Calculated properties

1. trigonal ZrSSe (P3m1), +2.4% uniaxial strain along [11-20], other dimensions held: GW (G₀W₀@PBE) calculated band gap 1.10 eV; vs experiment: unstrained ZrSSe (alloy, P-3m1): band gap 1.32 eV (optical absorption)
2. LiNbO3-type zinc tin trioxide: GGA-PBEsol hole mass (harmonic mean over directions) 2.201 m_e
3. rhombohedral SnCs₄GeCl₁₂ (R3̄m): GGA-PBEsol (remark: without LO-TO splitting) top optical phonon 318 cm-1
4. cubic cadmium monosulfide (F4̄3m): r2SCAN+D4 volume 25.1 Å³/atom; vs experiment: volume 24.81 Å³/atom (diffraction)